Simulation summary

PBEsol run on AlAuF6 [R-3, no. 148] finished: volume = 12 Å³/atom
PBEsol run on ScO2 [C2/m, no. 12], -2.4% biaxial strain in the (001) plane (remark: doubtful: two programs disagree under PBEsol) finished: energy relative to the unstrained cell = 12.39 meV/atom
TASK run on Zr2InB [R-3m, no. 166] finished: density of states within about 0.2 eV of the Fermi level = 0.461 states/eV per atom, mean Fermi velocity = 5.330 10⁵ m/s
r2SCAN run on Fe5Hg [Cmmm, no. 65] finished: longitudinal speed of sound in a polycrystal = 4.695 km/s, transverse speed of sound in a polycrystal = 2.317 km/s, elastic Debye temperature = 326.6 K
optB88-vdW run on Mn2CoPd3 [Cmmm, no. 65], on the lattice of Mn2CoNi3 finished: net moment = 1.1 μB/atom
SCAN+rVV10 run on Cu8Ge [I4/mmm, no. 139] (remark: doubtful: it includes the strain energy of another functional's geometry) finished: energy of formation = 0.0 eV/atom
rev-vdW-DF2 run on WTa3Te8 [P-6m2] finished: density of states within about 0.4 eV of the Fermi level = 0.605 states/eV per atom
AM05 run on BaAu2AlSn [P4/nmm, no. 129] finished: density of states within about 0.2 eV of the Fermi level = 0.555 states/eV per atom
LDA+SOC run on NiVSb2 [P63/mmc, no. 194] finished: density of states within about 0.2 eV of the Fermi level = 0.736 states/eV per atom
MACE-MPA-0 (machine-learned potential) run on Fe4Co2PdNi [P4mm, no. 99] (remark: doubtful: it relaxed to a cell whose proportions differ from the given one's by over 8%) finished: volume = 12 Å³/atom
MS1 run on BaSrHf2O6 [Fm-3m] finished: computed band gap = 4.1 eV
r2SCAN run on Sr2CaCl6 [C2/m, no. 12] finished: mean distance from the Ca site to its 6 nearest neighbours = 2.753 Å
AM05 run on Cr5Ir [P4/mmm, no. 123], +3% biaxial strain in the (001) plane (remark: doubtful: the smearing may have much effect on the result) finished: net moment = 0.2 μB/atom
PBEsol run on Ti2N2Se [P-3m1], on the lattice of Ti2N2S finished: elastic constant C33 = 334.4 GPa, elastic constant C44 = 119.1 GPa, Poisson's ratio (Hill average) = 0.319, longitudinal speed of sound in a polycrystal = 7.655 km/s, transverse speed of sound in a polycrystal = 3.949 km/s, elastic Debye temperature = 577.7 K
r2SCAN run on 2H-AgAlO2 finished: computed band gap = 1.9 eV; vs experiment: AgAlO2 (Pna21): band gap 2.83 eV
PBEsol run on Co5Ge [P-3m1], at 10 GPa finished: net moment = 1.1 μB/atom